{"formula": "Ir7Ni", "sg": "Fm-3m", "xc": "DFT-PBEsol", "stiffness matrix element C44 [GPa]": 254.6, "largest atomic spin magnetic moment [μ_B]": 0.866, "ν_H": 0.258, "longitudinal sound speed in the polycrystalline material [km/s]": 5.517, "transverse acoustic velocity v_T in polycrystalline form [km/s]": 3.152, "θ_D^el [K]": 435.1}
{"formula": "In4Al2P5As", "sg": "P3m1, no. 156", "xc": "DFT-PBEsol", "hole conductivity effective mass (directional harmonic mean) [m0]": 0.208}
{"formula": "Ga2TeSe2", "sg": "P1, no. 1", "xc": "DFT-HSE06", "unit cell dimension a [Å]": 6.909, "lattice parameter b [Å]": 6.942, "cell length c [Å]": 6.945, "crystallographic density D_x [g/cc]": 5.081, "average nearest-neighbour interatomic distance [Å]": 2.432}
{"formula": "Ti12FeCo3", "sg": "C2/m, no. 12", "case": "-3% (001) biaxial strain", "xc": "EAM (force field)", "average volume per atom [A^3/atom]": 15.4}
{"formula": "Pb2SnCd2Se5", "sg": "I4mm", "xc": "TPSS", "D(E) averaged from about 0.2 eV below to about 0.2 eV above E_F [states/eV per atom]": 0.072}
{"formula": "PtNb2S6", "sg": "P-1, no. 2", "case": "ordered variant in P-1", "xc": "r2SCAN+D3(BJ)", "average volume per atom [A^3/atom]": 19.4}
{"formula": "C18H19I2FeN6O3S2", "sg": "Cc, no. 9", "xc": "RS-DDH", "calculated band gap [eV]": 2.42}
{"formula": "CoPdO3", "sg": "R3c, no. 161", "xc": "LAK", "D(E) averaged from about 0.2 eV below to about 0.2 eV above E_F [states/eV per atom]": 0.611}
{"formula": "In3Al4As4Bi3", "sg": "R3m", "case": "on the lattice of In3Al4As4Sb3", "xc": "DFT-HSE06", "calculated band gap [eV]": 0.00}
{"formula": "Mn3FeCo2Ni6", "sg": "Pmm2, no. 25", "xc": "MACE-MPA-0 (machine-learned potential)", "formation energy [eV atom⁻¹]": -0.06}
{"formula": "Ag2C3S3", "sg": "P-1, no. 2", "xc": "BEEF-vdW", "remark": "doubtful: it includes the strain energy of another functional's geometry", "formation energy [eV atom⁻¹]": 0.09}
{"formula": "Ta5Ti3", "sg": "Im-3m, no. 229", "case": "fixed Ta5W3 cell", "xc": "DFT (LDA)", "calculated band gap [eV]": 0.00}
{"formula": "PdNiSn2", "sg": "P4mm", "xc": "SevenNet-l3i5 (machine-learned potential)", "average volume per atom [A^3/atom]": 18.5}
{"formula": "Fe3Al3Si", "sg": "R-3m, no. 166", "xc": "DFT-HSE06", "calculated band gap [eV]": 0.00}
{"formula": "K2LiGaF6", "sg": "Fm-3m", "expt.": "a = 7.97 Å (powder X-ray diffraction)", "xc": "DFT-HSE06", "unit cell dimension a [Å]": 8.006, "crystallographic density D_x [g/cc]": 3.480, "average nearest-neighbour interatomic distance [Å]": 2.112, "smallest first-neighbour distance of lithium [Å]": 2.095, "first-shell Li bond distance (max.) [Å]": 2.095}
{"formula": "BaPtGe", "sg": "P2_13, no. 198", "case": "-3% (001) biaxial strain", "expt.": "unstrained BaPtGe (P213): volume 25.59 Å³/atom (diffraction)", "xc": "DFT-PBEsol", "average volume per atom [A^3/atom]": 24.9}
{"formula": "V12PbAs3", "sg": "Fm-3, no. 202", "case": "fixed V12GeAs3 cell", "xc": "DFT-PBEsol", "D(E) averaged from about 0.4 eV below to about 0.4 eV above E_F [states/eV per atom]": 0.857}
{"formula": "Mo2IrCo5", "sg": "Amm2, no. 38", "case": "under +2.25% shear between [010] and [100]", "xc": "SCAN", "magnetic moment per atom [Bohr magnetons per atom]": 0.49}
{"formula": "ordered EuS0.5Te0.5", "sg": "P4/mmm, no. 123", "case": "+3% axial strain along [100] at fixed cross-section", "xc": "DFT-PBEsol", "magnetic moment per atom [Bohr magnetons per atom]": 3.48}
{"formula": "NbMnAl", "sg": "P63/mmc", "case": "no spin", "xc": "DFT-PBEsol", "D(E) averaged from about 0.4 eV below to about 0.4 eV above E_F [states/eV per atom]": 1.429, "E − E_FM (FM-initialized reference) [meV per Mn atom]": 311.1}
{"formula": "BaGa2Se4", "sg": "Cccm, no. 66", "case": "+1.5% (010) biaxial strain", "xc": "vdW-DF2", "hole conductivity effective mass (directional harmonic mean) [m0]": 0.615, "strain-induced change in total energy [meV atom⁻¹]": 2.385, "mean biaxial stress (tension positive) [GPa]": 0.797}
{"formula": "In2AlN3", "sg": "P3m1, no. 156", "case": "+1% strain applied along the [0001] axis", "xc": "LAK", "hole conductivity effective mass (directional harmonic mean) [m0]": 0.411}
{"formula": "Hf5Ga3", "sg": "P4/mmm", "expt.": "Hf5Ga3 (P63/mcm): volume 19.48 Å³/atom (diffraction)", "xc": "PET-OMat-S (machine-learned potential)", "remark": "doubtful: it relaxed to a cell whose proportions differ from the given one's by over 8%", "average volume per atom [A^3/atom]": 19.6}
{"formula": "ordered Mg0.25Zn0.75Pd", "sg": "P4/mmm, no. 123", "xc": "MACE-MPA-0 (machine-learned potential)", "lowest optical phonon frequency at Γ (imaginary shown as negative) [cm⁻¹]": 92.20}